First-principles data

cubic yttrium sesquioxide (space group Ia-3, #206), -3% (001) biaxial strain by PET-OMAD-S (machine-learned potential) -> V/N 14.2 Å³/atom; vs experiment: unstrained Y2O3 (Ia-3): volume = 14.81 Å³/atom (diffraction)
Fe3Ni (space group Pm-3m) by PW91 (remark: doubtful) -> V/N 10.5 Å³/atom
indium gallium selenide InGaSe2 (space group R3m, #160) by PBE+D3(BJ) -> V/N 26.7 Å³/atom
Li2NF (space group P-6m2, #187), under 10 GPa by SevenNet-l3i5 (machine-learned potential) (remark: doubtful: it relaxed to a cell whose proportions differ from the given one's by over 8%) -> V/N 8.5 Å³/atom
MgPbSSe (space group R3m, #160) by DFT-LDA -> V/N 22.7 Å³/atom
MnGeS3 (space group R3) by GGA-PBE (remark: not the ground state) -> V/N 17.8 Å³/atom
matlockite-type BaFBr (space group P4/nmm, #129) by r²SCAN -> V/N 25.4 Å³/atom; vs experiment: volume = 25.20 Å³/atom (diffraction)
Ga3AlP2Sb2 (space group Pmm2) by PET-OMat-S (machine-learned potential) -> V/N 25.2 Å³/atom
Sc2In3BN6 (space group Cm) by GGA-PBE -> V/N 13.8 Å³/atom
Ga2TeS (space group Ima2, #46), -0.75% (001) biaxial strain by GGA-PBE -> V/N 26.4 Å³/atom
CdMgSSe (space group P3m1, #156) by GGA-PBE -> V/N 26.4 Å³/atom
NaInSe2 (space group R-3m) by revPBE+D3(BJ) -> V/N 23.6 Å³/atom; vs experiment: volume = 23.79 Å³/atom (diffraction)
LaZn2 intermetallic (space group Imma, #74), +1.6% (001) biaxial strain by PET-OMAD-S (machine-learned potential) (remark: doubtful: it relaxed to a cell whose proportions differ from the given one's by over 8%) -> V/N 20.6 Å³/atom; vs experiment: unstrained LaZn2 (Imma): volume = 23.00 Å³/atom (diffraction)
magnesium nickel oxide MgNi2O4 (space group Fd-3m, #227), ↑↓↑↓ spin stacking of (001) planes by GGA-PBEsol -> V/N 9.8 Å³/atom
copper (Cu) (space group Fm-3m, #225) by EAM (force field) -> V/N 11.8 Å³/atom; vs experiment: volume = 11.79 Å³/atom (293 K, diffraction)
Cd6SeTe5 (space group P2/m, #10) by PET-OMAD-S (machine-learned potential) -> V/N 26.2 Å³/atom
elemental chromium (Cr) (space group Im-3m, #229), under 3 GPa by DFT-LDA -> V/N 10.8 Å³/atom; vs experiment: Cr (Im-3m) at ambient pressure: volume = 11.99 Å³/atom (diffraction)
magnesium tantalum oxide MgTaO3 (space group Pm-3m, #221) by CHGNet 0.3.0 (machine-learned potential) -> V/N 12.9 Å³/atom
BaAlSiH (space group P3m1) by rVV10 -> V/N 21.4 Å³/atom
In3AsSb2 (space group Imm2, #44) by GGA-PBE -> V/N 34.1 Å³/atom
δ′-niobium(III) nitride (space group P6_3/mmc, #194), +3% (0001) biaxial strain by GGA-PBEsol -> V/N 10.9 Å³/atom; vs experiment: unstrained NbN (P63/mmc): volume = 10.55 Å³/atom (diffraction)
AgAl intermetallic (space group Fd-3m, #227) by revPBE -> V/N 17.9 Å³/atom; vs experiment: AgAl (R-3m): volume = 17.18 Å³/atom (diffraction)
AgBiO2 (space group Pmc21), -2% biaxial strain in the (001) plane by PET-OMAD-S+D3(BJ) (machine-learned potential) (remark: doubtful: it relaxed to a cell whose proportions differ from the given one's by over 8%) -> V/N 14.2 Å³/atom
Pt2AgNiSi4 (space group Pm) by GGA-PBE -> V/N 15.1 Å³/atom
Ba2TiSnO6 (space group P4/mmm), +1.2% uniaxial strain along [001] by rigid-ion Morse (force field) -> V/N 13.5 Å³/atom
SiGe (space group Cm, #8), under 1 GPa by Tersoff (force field) -> V/N 21.0 Å³/atom
indium gallium telluride InGaTe2 (space group I222, #23), under 3 GPa by DFT-LDA -> V/N 25.3 Å³/atom
Ga3PAs2 (space group Cm, #8) by GGA-PBEsol -> V/N 21.8 Å³/atom
AlBN2 (space group R3m, #160), under 5 GPa by PET-OMat-S (machine-learned potential) -> V/N 8.2 Å³/atom
indium gallium oxide InGa3O6 (space group Cm, #8), -1% (010) biaxial strain by GFN1-xTB (tight binding) -> V/N 11.7 Å³/atom
GaP (space group R-3m) by GGA-PBEsol -> V/N 20.2 Å³/atom; vs experiment: GaP (F-43m): volume = 20.24 Å³/atom (diffraction)
LaPd2Ga3 intermetallic (space group P6/mmm, #191) by PET-OMat-S (machine-learned potential) -> V/N 18.8 Å³/atom; vs experiment: volume = 18.29 Å³/atom (diffraction)